With band alignment in G0W0 (on r2SCAN's bands), we obtain for a (100)-oriented CdO₄Sb₂ surface (C2/m, monoclinic) an ionisation energy of the most stable surface (G₀W₀) of 6.12 eV and an E_vac − E_CBM (G_0W_0) of 2.09 eV.
With VASP (HSE06), we obtain for Si(111) terminated with 2/3 Sb and 1/3 As an ionization potential of 5.47 eV and an electron affinity (EA) of 4.30 eV.
Calculations on Co₂IPr₂ (P6₃/mmc, hexagonal) with r²SCAN yield a formation energy per atom of -0.58 eV/atom.
Calculations on h⁺ in SnO₂ (rutile) with HSE with exact exchange tuned to Koopmans' condition for each design yield an energy lowering from the delocalized to the self-trapped state of 0.280 eV, an Ea (hopping) of 0.337 eV, a photoionization energy of the trapped carrier of 1.69 eV and an energy retained after loss of the hole of 0.000 eV.
Calculations on a (103)-oriented As₆Co₄K₃W₂ surface (Immm, orthorhombic) with r²SCAN yield a surface energy γ of 0.65 J/m2.
Calculations on ZnTe containing 10^17 As atoms/cm³, grown at 1000 °C and anion richness 0.66 (0 = anion-poor, 1 = anion-rich) with our DFT code (r2SCAN) yield a log10 of the free hole concentration p in cm⁻³ of 18.87, an acceptor level above the valence band maximum of 0.0447 eV, a log₁₀ of the solubility C_sol in cm⁻³ of 20.04 and a dopant supersaturation of -1.04 eV.
With r2SCAN+rVV10, we obtain for a (001)-oriented I₂O₂Pb₃ surface (C2/m, monoclinic) an ionization potential (IP) of 5.73 eV.
Calculations on As₂VZr₂ (P4/nmm, tetragonal) with GGA-PBEsol yield a volume per atom of 17.4 Å³ per atom.
With r²SCAN, we obtain for Cs₄F₅Rb (I4/m, tetragonal) a volume per atom of 26.2 Å³ per atom.
With r2SCAN+D4, we obtain for BOF (Pmn21) a formation energy per atom of -2.74 eV/atom. Measurements on B3O3F3 (phase not stated) find a formation enthalpy of -2454 kJ/mol (298.15 K, solution calorimetry).
With r²SCAN, we obtain for CsRb3F4 (Pm-3m) a magnetization M of 0.00 μB/atom.
With r²SCAN, we obtain for BLiPt₃ (P6̄2m, hexagonal) a magnetization M of 0.00 μB/atom.
With r²SCAN, we obtain for AlInO₈Sb₂ (C2/c, monoclinic) a volume per atom of 10.9 Å³ per atom.
With r²SCAN, we obtain for zircon-type LuO₄V a calculated energy gap of 3.32 eV. Experiment gives it a band gap of 3.76 eV (optical absorption).
Calculations on IInO₆Zn (P3̄1c, trigonal) with r2SCAN+rVV10 yield a volume per atom of 11.5 Å³ per atom.
Calculations on a (101̄1)-oriented Be₃O₄Sr surface (P6̄2c, hexagonal) with r2SCAN+rVV10 yield a surface energy γ of 1.52 J/m2.
With r2SCAN+rVV10, we obtain for a (331)-oriented AuBaGaSr surface (F4̄3m, cubic) a surface energy γ of 0.61 J/m2.
With GGA-PBE, we obtain for a gate stack of MoC, 1.8 nm of HfO₂ and 0.4 nm of interfacial SiO₂ with 1 aluminum atom(s) incorporated in the cap plane and 3 nitrogen atom(s) in the oxygen plane an interfacial separation energy of 6.68 J/m2.
With r2SCAN+rVV10, we obtain for beta-SiZr a mass density of 5.66 g/cm³, an energy above the lowest-energy combination of other phases of -105 meV/atom, an energy of cohesion of 6.40 eV/atom and an electronic DOS g(EF) of 0.24 per eV per atom. In the lab, SiZr (phase not stated) shows a density of 5.65 g/cm³ (X-ray density).
With r2SCAN+rVV10, we obtain for AsBaCa (I4/mmm, tetragonal) a volume per atom of 32.0 Å³ per atom.
With r²SCAN, we obtain for GeO₄Zr (I4₁/amd, tetragonal) an energy gain upon hole self-trapping of 0.50 eV and a self-trapped hole level depth of 1.63 eV.
With r2SCAN+U, we obtain for Mn₂NaO₄ (P2/m, monoclinic) a mass density of 3.82 g/cm³.
Calculations on CsPd3Te2 (P-3m1) with r2SCAN+rVV10 yield a magnetization M of 0.00 μB/atom.
With r²SCAN, we obtain for a (100)-oriented Pd₆SbSr₂ surface (C2/m, monoclinic) a work function of 3.48 eV.
Calculations on F₁₂PbSb₂ (P1̄, triclinic) with r2SCAN+rVV10 yield a formation energy per atom of -2.56 eV/atom.
Calculations on CuSc2PTe2 (R3m) with r2SCAN+rVV10, with faces that a learned potential relaxed and DFT didn't yield a 5 nm particle formation energy from slabs optimized with a machine learning potential rather than DFT of -1.005 eV/atom.
Calculations on B₂La₃Ni₇ (R3̄m, rhombohedral) with r²SCAN yield a magnetization M of 0.00 μB/atom.
Calculations on CaI₅La (P2/m, monoclinic) with r2SCAN+rVV10 yield a mass density of 4.68 g/cm³, an energy above the lowest-energy combination of other phases of 81 meV/atom and an energy of cohesion of 3.68 eV/atom.
With PET-MAD, by classical dynamics, we obtain for MoNa₄O₅ (P1̄, triclinic) (element: Na, temperature: 600, vacancies: 2) (remark: an upper limit) a log10 Na self-diffusivity (or upper limit) in MD simulations with a universal machine-learned force field at T = 600 K and 2% Na-site vacancy concentration of -7.99 cm²/s and a log₁₀ of the MD-simulated 600 K Na ionic conductivity σ (Na vacancy fraction 2%, universal MLIP, may be an upper limit) of -3.00 S/cm.
With HSE, we obtain for AsI₃Zn₃ (Pm, monoclinic) a calculated energy gap of 2.44 eV.
Calculations on SnSe containing 10^20.1 Na atoms/cm³, grown at 500 °C and anion richness 1 (0 = anion-poor, 1 = anion-rich) with HSE (33% exact exchange) yield an acceptor level above the valence band maximum of 0.00300 eV.
Calculations on ZnO containing 10^15 Li atoms/cm³, grown at 1050 °C and anion richness 1 (0 = anion-poor, 1 = anion-rich) with our DFT code (r2SCAN) yield a position of the Fermi level at 300 K of 0.266 eV, an acceptor level above the valence band maximum of 0.234 eV, a log₁₀ of the solubility C_sol in cm⁻³ of 20.90 and a dopant supersaturation of -2.19 eV.